compound  space group  system  theory  remark  workfunction [eV]  measured
Cu(100) under 3% of biaxial tension  -  -  r2SCAN+rVV10  -  4.54  -
PtAl2  Fm-3m  (111) surface, outer planes as cut: Al/Pt/Al/Al at depths of 0.0/0.9/1.7/3.4 Å  RPBE//rev-vdW-DF2  not checked against measurements  4.01  -
Ru(0001), with a full layer of H in fcc hollows  -  -  RPBE  -  4.83  -
(335)-oriented TiN surface  Fm-3m  unreconstructed stepped surface with N-terminated (111) terraces, edge termination favoured by PBEsol at midpoint chemical potentials, minimum coordination number 3 (on N), N-deficient by 0.33 atoms per period vs. bulk and terraces  r2SCAN+rVV10 on rescaled PBEsol geometries  not checked against measurements  5.74  TiN (Fm-3m): work function 4.7 eV
(012)-oriented Rh2Si surface  Pnma  outer planes as cut: Si/Si/Rh/Rh at depths of 0.0/0.2/0.4/0.5 Å, axes: 5.5 × 3.9 × 7.4 Å  r2SCAN+rVV10//rev-vdW-DF2  not checked against measurements  4.87  -
(213)-oriented Al3Ti surface  I4/mmm  outer planes as cut: Al/Al/Al/Ti at depths of 0.0/0.4/0.7/1.1 Å, axes: 3.8 × 3.8 × 8.6 Å  rev-vdW-DF2  not checked against measurements  4.33  -
RuAl  Pm-3m  (320) surface, unreconstructed, vicinal to (110), lowest-energy edge termination in PBEsol at midway chemical potentials, whose least coordinated atom is Al with 8 neighbours, with 0.5 more Al atoms per period than the crystal and its terraces would have  r2SCAN+rVV10 on rescaled PBEsol geometries  not checked against measurements  4.59  -
Ir(111) surface alloy with 25 at.% W in the outermost layer  -  -  RPBE  the added element's arrangement is assumed  5.26  -
(301)-oriented Pt2Si surface  I4/mmm  outer planes as cut: Si/Pt/Pt/Si at depths of 0.0/0.3/1.0/1.3 Å, axes: 4.0 × 4.0 × 6.0 Å  RPBE//rev-vdW-DF2  not checked against measurements  4.86  Pt2Si (I4/mmm): work function 5.6 eV
(011)-oriented IrSi surface  Pnma  outer planes as cut: Si2/Ir2/Ir2/Si2 at depths of 0.0/0.8/1.1/1.8 Å, axes: 5.6 × 3.3 × 6.3 Å  rev-vdW-DF2  not checked against measurements  4.97  IrSi (Pnma): work function 5.08 eV (photoemission in UHV)
Co(0001) under 3% of biaxial tension  -  -  r2SCAN+rVV10  -  4.91  -
aluminum(111)  -  -  r2SCAN+rVV10  -  4.14  -
NiAl  Pm-3m  (3 2 -1) face, miscut from (110), without reconstruction  LDA on rescaled PBEsol geometries  not checked against measurements  4.78  -
(10-12)-oriented TaSi2 surface  P6422  outer planes as cut: Si/TaSi/Ta/TaSi at depths of 0.0/0.4/0.8/1.3 Å  optB88-vdW//rev-vdW-DF2  not checked against measurements  4.55  TaSi2 (P6222): work function 4.71 eV (298 K)
(0001)-oriented Ti5Si3 surface  P63/mcm  outer planes as cut: Ti3Si3/Ti2/Ti3Si3/Ti2 at depths of 0.0/1.3/2.6/3.8 Å  optB88-vdW//rev-vdW-DF2  not checked against measurements  4.55  Ti5Si3 (P63/mcm): work function 3.71 eV
CoSi2  Fm-3m  (100) surface, outer planes as cut: Co/Si2/Co/Si2 at depths of 0.0/1.3/2.7/4.0 Å  RPBE//rev-vdW-DF2  not checked against measurements  3.77  CoSi2 (Fm-3m): work function 4.4 eV (approximate mid-value of reported values)